DFT results

boron subarsenide (AsB$_{6}$) was studied in r²SCAN, where its formation energy per atom equals -0.21 eV per atom.
Within vdW-DF-cx, Au$_{7}$In$_{3}$Pd$_{8}$ (space group Cmmm, #65) is found to have a formation energy per atom of -0.32 eV per atom.
Ga$_{5}$Os$_{2}$Si (space group C2/m, #12) was studied in revTPSS, where its formation energy per atom equals -0.21 eV per atom.
Within r²SCAN, AgK$_{5}$P$_{2}$ (space group P6$_{3}$/mmc, #194) is found to have a formation energy per atom of -0.40 eV per atom.
Cd$_{4}$Ge$_{2}$Li$_{2}$Mg$_{11}$Te$_{18}$ (space group C222, #21) was studied in r²SCAN, where its formation energy per atom equals -0.80 eV per atom.
Ag$_{6}$Pd$_{5}$Sb (space group P4/mmm, #123) was studied in r²SCAN, where its formation energy per atom equals -0.17 eV per atom.
HIn$_{2}$K$_{5}$LiNS$_{5}$ (space group P1, #1) was studied in r²SCAN+rVV10, where its formation energy per atom equals -1.05 eV per atom.
AsAu$_{2}$CaTe (space group P3m1, #156) was studied in r²SCAN, where its formation energy per atom equals -0.56 eV per atom.
La3Sc2Al3O12 (space group Ia-3d) was studied in r²SCAN, where its formation energy per atom equals -3.65 eV per atom.
Within r²SCAN+rVV10, B$_{8}$O$_{2}$RbSc$_{4}$Ta (space group R$\bar{3}$m, #166) is found to have a formation energy per atom of -1.41 eV per atom.
Within HSE, Ti3SnO8 (space group C2/m) is found to have a formation energy per atom of -2.67 eV per atom.
BaC$_{9}$Ta$_{10}$ (space group P4/mmm, #123) was studied in r²SCAN, where its formation energy per atom equals -0.53 eV per atom.
beta-NaVO3 (space group Pnma) was studied in r²SCAN+U, where its formation energy per atom equals -2.33 eV per atom. Experimentally, NaVO3 (C2/c) has a formation enthalpy of -1148 kJ/mol (298 K, Barin's thermochemical tables).
Within r²SCAN, HfN$_{3}$Y$_{2}$ (space group P$\bar{3}$m1, #164) is found to have a formation energy per atom of -1.94 eV per atom.
Within r²SCAN, pyrochlore Ho$_{2}$O$_{7}$Ti$_{2}$ is found to have a formation energy per atom of -3.67 eV per atom.
Zn<sub>6</sub>Al<sub>10</sub>B (space group P-3m1, trigonal) was studied in r²SCAN, where its formation energy per atom equals 0.02 eV per atom.
Within r²SCAN, Ag$_{3}$S$_{8}$V$_{4}$ (space group Cm, #8) is found to have a formation energy per atom of -0.87 eV per atom.
Within r²SCAN+U, Sr3Fe2TiO9 (space group P4/mmm) is found to have a formation energy per atom of -2.64 eV per atom.
Within r²SCAN, CsCu5AuP2 (space group P3m1) is found to have a formation energy per atom of -0.12 eV per atom.